* Rb4Sn3GeSb2Bi2 [Cm]: PET-OMat-S+D3(BJ) (machine-learned potential) transverse elastic wave velocity in the polycrystal 1.479 km s⁻¹, Debye temperature (elastic) 146.0 K
* KNa2P [Pmmn], -0.75% biaxial strain in the (001) plane: RS-DDH calculated Eg^dir 1.081 eV
* MnAu2 [#139]: WC DOS within ~0.2 eV of EF 0.328 states/eV per atom, spin polarisation of the electronic states near the Fermi level -4.57 %, maximum local spin moment 3.876 μB [experiment: ordered moment = 3.6 μB (powder, for Mn, 0 K, neutron diffraction)]
* VPt3 [#69]: rSCAN magnetization M 0.26 Bohr magnetons per atom [experiment: VPt3 (Pm-3m): saturation moment per atom = 0.025 μB (4.2 K, high-field magnetization to 150 kOe)]
* SnCl3 [#148]: HISS calculated Eg^dir 4.500 eV
* CaZn2P2 [#164], (0001) plane strained biaxially by +3%: PET-OMat-S (machine-learned potential) Tr(κL)/3 at room temperature 3.784 W/mK, κL (⊥ c, 300 K) 4.057 W/mK, lattice thermal conductivity parallel to c (300 K) 3.238 W/mK, mean phonon thermal conductivity κph at room temperature, excluding phonon-isotope scattering 3.866 W/mK [experiment: unstrained CaZn2P2 (P-3m1): thermal conductivity = 3.3 W/(m K) (295 K, experimental lattice thermal conductivity)]
* In2BiSbSe4 [#10]: vdW-DF2 (remark: without LO-TO splitting) highest-frequency Γ mode without LO–TO splitting 130 cm^-1
* ZrVAl2 [#139]: r2SCAN meta-GGA DOS within ~0.2 eV of EF 0.513 states/eV per atom, mean Fermi speed 4.404 10⁵ m/s, isotropically averaged Drude plasma energy 4.300 eV, bare in-plane plasma frequency ωp,ab 4.312 eV, c-axis Drude plasma frequency 4.276 eV, mean ρ0 × λ over crystal directions 13.96 10⁻¹⁶ Ω m²